DFT results

We ran r²SCAN on an aluminum substitutional on iron (Al_Fe) in cubic CaMgFeH₆ in No. 216 (1 in 4) and found that its length of lattice vector a is 6.768 angstrom, its avg. dopant–NN distance (6 neighbors) is 1.702 angstrom and its volume change per atom is 3.795 %.
We ran HSE06@PBE on the (112̄0) trigonal CaBe₂CS surface in No. 156 (3.4 Å film) and found that its calculated lowest direct bandgap is 1.758 eV.
When trigonal InGa₂B₃N₃P₃ in No. 157 is calculated with PBEsol (remark: doubtful: it includes the strain energy of another functional's geometry), the E_form is -0.36 eV per atom.
Measurements on bulk NbS2 (2H, P63/mmc) find a band gap of 0 eV (a metal, no gap). We ran LDA+SOC on a two-dimensional (2D) nanosheet of rhombohedral niobium disulfide in No. 166 (4 layers) and found that its calculated band gap is 0.00 eV.
Measurements on SiO2 (P42/mnm) find an optical gap of 8.75 eV (single crystal, 290 K, optical absorption threshold). When alpha-cristobalite SiO2 in P41212 is calculated with optB86b-vdW, the calculated lowest direct bandgap is 5.354 eV.
When an aluminum substitutional on silicon (Al_Si) (site 2 of 3) in monoclinic SnGe₂Si₃N₈ in No. 6 (1 in 9) is calculated with PBEsol+D3(BJ) (remark: doubtful: it includes the strain energy of another functional's geometry), the substitutional energy is 0.97 eV.
We ran MACE-MPA-0+D3(BJ) (machine-learned potential) on monoclinic CdIn₂Se₂S₂ in No. 5 and found that its E_form is -0.62 eV per atom.
When the (100) surface of GaAl4P5 in I-4m2 (5.8 Å film) is calculated with BLYP+D3 (remark: doubtful: it includes the strain energy of another functional's geometry), the surface energy is 1.14 J/m2.
When tetragonal Zr₂HfNbO₈ in No. 121 is calculated with rSCAN (remark: doubtful: it includes the strain energy of another functional's geometry), the E_form is -3.47 eV per atom.
When a gallium substitutional on silicon (Ga_Si) in wurtzite silicon carbide (under -0.75% of biaxial strain in the (0001) plane, 1 in 18) is calculated with PBEsol, the substitutional energy is 2.59 eV.
When a germanium substitutional on silicon (Ge_Si) in cubic Li₁₅Si₄ in No. 220 (1 in 8) is calculated with PBE (remark: doubtful), the mean density of states in a window of roughly ±0.4 eV centred on E_F is 0.245 states/eV per atom.
Measurements on bulk CdSe (P63mc) find a band gap of 1.74 eV (300 K). We ran PBEsol on the (101̄0) wurtzite cadmium selenide surface (18.6 Å film) and found that its calculated lowest direct bandgap is 0.922 eV.
We ran PBE on hexagonal MoSiC₂ in No. 186 and found that its mean density of states in a window of roughly ±0.2 eV centred on E_F is 0.353 states/eV per atom, its G_Hill is 101.3 GPa, its Young's modulus E in the Hill approximation is 262.0 GPa, its single-crystal elastic constant C11 is 362.7 GPa, its single-crystal elastic constant C12 is 147.4 GPa and its single-crystal elastic constant C13 is 113.3 GPa.
When monoclinic InGa₃AlAs₅ in No. 8 is calculated with vdW-DF-cx, the calculated E_gap (HOMO-LUMO) is 0.044 eV.
When a neutral niobium-site vacancy (V_Nb) in tetragonal niobium oxyphosphate in No. 129 (28-atom cell, from the pure elements) is calculated with PBE, the defect formation enthalpy ΔH_f is 17.90 eV.
We ran HSE06 on ThHf2O6 in P-31m and found that its calculated widest gap in the density of states around E_F is 6.198 eV and its calculated E_gap (HOMO-LUMO) is 6.198 eV.